Simulation summary

Calculations on a (110)-cut slab of Mg1 Te1 (~12 Å thick, outermost Te replaced by Se) with GGA-PBEsol yield an ionization potential of 4.6 eV.
Calculations on the (100) surface of AuCuSn8 in C222 (6.7 Å film) with GGA-PBE yield a work function of 3.9 eV.
With PBE+D3(BJ), we obtain for a free-standing 2D crystal of Mo1 Se2 in P21/m (3-layer slab) a work function of 5.1 eV. In the lab, Mo1 Se2 (hexagonal monolayer, P63/mmc) shows a work function of 4.27 eV (monolayer, 300 K, UPS secondary electron onset).
Calculations on the B20 CrSi (001) surface (6.8 Å thick film) with r2SCAN meta-GGA (remark: doubtful) yield a density of states within about 0.2 eV of the Fermi level of 0.814 states/eV per atom.
With r2SCAN+rVV10, we obtain for Hf3ZnN in Cmcm a density of states within about 0.4 eV of the Fermi level of 0.538 states/eV per atom.
Calculations on LaRu3Si2 in P6/mmm with PBE+SOC (remark: doubtful: the average over energy may be far from the value at the Fermi level itself, and can even change the other way) yield a density of states within about 0.4 eV of the Fermi level of 0.848 states/eV per atom.
Calculations on the C1 Nb1 (110) surface in F-43m (3.4 Å thick film) with revPBE (remark: doubtful: it includes the strain energy of another functional's geometry) yield a surface energy of 1.9 J/m². When C1 Nb1 (Fm-3m) is measured, the mean surface energy is 2.35 J/m².
Calculations on the Co1 Fe1 (11-20) surface in P-6m2 (8.7 Å thick film) with GGA-PBE (remark: doubtful) yield a density of states within about 0.2 eV of the Fermi level of 0.929 states/eV per atom and a spin polarisation near the Fermi level of -72.90 %.